Simulation summary

1. rock-salt TiN (Fm-3m): LDA volume 9.1 Å³ per atom [measured: volume 9.51 Å³/atom (diffraction)]
2. zinc-blende GaAs (F-43m): PET-OMAD-S (machine-learned potential) volume 22.7 Å³ per atom [measured: volume 22.59 Å³/atom (diffraction)]
3. zinc-blende AlAs (F-43m), +3% uniaxial strain along [110], other dimensions held: GW (G0W0@PBE) computed smallest direct gap 2.337 eV [measured: unstrained AlAs (zincblende, F-43m): smallest direct gap 2.95 eV (300 K)]
4. Hg₂Pd (P4/mmm): PBEsol elastic constant C13 78.57 GPa, elastic constant C33 166.2 GPa, elastic constant C44 36.08 GPa, Poisson's ratio (Hill average) 0.360, longitudinal speed of sound in a polycrystal 3.099 km/s, transverse speed of sound in a polycrystal 1.451 km/s
5. ordered Sn₀.₅Ge₀.₅ (P6₃mc): optB88-vdW density of states within about 0.2 eV of the Fermi level 0.047 states/eV per atom
6. CuRu₂Ti (P4/mmm): PBEsol density 9.874 g/cm³, mean distance to the nearest neighbour 2.582 Å, lattice constant a 4.092 Å, lattice constant c 3.149 Å, mean distance from the Cu site to its 8 nearest neighbours 2.582 Å
7. CuAgRhRu (F-43m): PBE density of states within about 0.2 eV of the Fermi level 1.432 states/eV per atom, mean Fermi velocity 2.299 10⁵ m/s, spin polarisation near the Fermi level 25.48 %, largest spin moment on one atom 0.770 μB
8. PdCa (Pm-3m), constrained to the CaCd lattice: r2SCAN density of states within about 0.2 eV of the Fermi level 0.388 states/eV per atom, mean Fermi velocity 7.141 10⁵ m/s, shear modulus (Hill average) 10.92 GPa, Young's modulus (Hill average) 26.53 GPa, elastic constant C11 38.72 GPa, elastic constant C12 3.91 GPa
9. ordered GaP₀.₅As₀.₅ (R-3m): PBEsol formation energy -0.06 eV per atom
10. wurtzite BP: PBE hole mass (harmonic mean over directions) 0.365 m_e
11. CsCl-type OsSi: PBE (remark: doubtful) density of states within about 0.2 eV of the Fermi level 0.147 states/eV per atom
12. 2H-Ge, P = 6 GPa: PET-OMAD-S (machine-learned potential) (remark: without LO-TO splitting) highest zone-center phonon frequency 311 cm⁻¹ [measured: Ge (4-layer polytype, P63/mmc) at ambient pressure: highest zone-centre phonon 299 cm⁻¹ (powder, Raman)]